{"compound": "Ga5NAs4", "space_group": "I-4", "method": "HISS", "theoretical minimum vertical band gap [eV]": 1.776, "reciprocal of the direction-averaged inverse hole effective mass [m₀]": 0.231, "G_Hill [GPa]": 61.13, "Young's modulus (Voigt–Reuss–Hill average) [GPa]": 151.3, "elastic modulus C11 [GPa]": 165.6, "elastic modulus C12 [GPa]": 54.03}
{"compound": "Mg2CdZnO4", "space_group": "R3m", "method": "DFT-PBEsol", "Debye temperature from elastic wave velocities [K]": 555.4}
{"compound": "SrZnO2", "space_group": "R-3m", "system": "biaxially strained by +2.4% in the (0001) plane", "method": "LC-ωPBE", "theoretical band gap [eV]": 9.1, "expt.": "SrZnO2 (Pnma): band gap = 3.95 eV (nanostructure, optical absorption edge)"}
{"compound": "VPdNi2Ge2", "space_group": "P4mm", "system": "at 15 GPa", "method": "DFT-HSE06", "mean density of states in a window of roughly ±0.2 eV centred on E_F [states/eV per atom]": 0.436}
{"compound": "ZrPd2Zn", "space_group": "P63/mmc", "method": "PET-OMAD-S (machine-learned potential)", "elastic modulus C44 [GPa]": 31.32, "Poisson's ratio ν_H in the Hill approximation": 0.367, "aggregate compressional wave velocity V_P [km s⁻¹]": 4.642, "transverse acoustic velocity v_T in polycrystalline form [km s⁻¹]": 2.130, "Debye temperature from elastic wave velocities [K]": 280.1}
{"compound": "ordered In0.5Al0.5N", "space_group": "R-3m", "system": "7.5 GPa", "method": "r2SCAN-L", "V/N [A^3/atom]": 10}
{"compound": "Ge7S5Se2", "space_group": "R-3m", "method": "PET-OMAD-S (machine-learned potential)", "formation energy per atom [eV atom⁻¹]": -0.3}
{"compound": "PdCoO2 delafossite", "method": "DFT-r2SCAN", "cell length a [Å]": 2.825, "c-axis lattice parameter [Å]": 17.75, "crystallographic density D_x [g/cm^3]": 8.009, "mean distance to the closest neighbouring atom [Å]": 1.919, "shortest O–neighbor distance in the first coordination shell [Å]": 1.892, "longest O bond length in the first coordination shell [Å]": 2.000, "expt.": "a = 2.83, c = 17.743 Å (delafossite)"}
{"compound": "Mo2Ir", "space_group": "I4/mmm", "method": "r2SCAN+SOC", "formation energy per atom [eV atom⁻¹]": -0.1}
{"compound": "BaSbO3", "space_group": "R-3", "system": "biaxially strained by -1.5% in the (11-20) plane", "method": "GW (G₀W₀@r2SCAN)", "theoretical minimum vertical band gap [eV]": 2.926, "expt.": "unstrained BaSbO3 (breathing-distorted cubic perovskite, Fm-3m): smallest direct gap = 2.54 eV (powder, 300 K, diffuse reflectance spectroscopy)"}
{"compound": "MgMnTeO6", "space_group": "P312", "method": "PBEsol+SOC", "remark": "not the ground state", "magnetic moment [μB/atom]": 0.3}
{"compound": "ordered Hf0.25Ti0.75Zn", "space_group": "I4/mmm", "method": "DFT-r2SCAN", "remark": "without LO-TO splitting", "highest Γ-point phonon frequency [1/cm]": 282}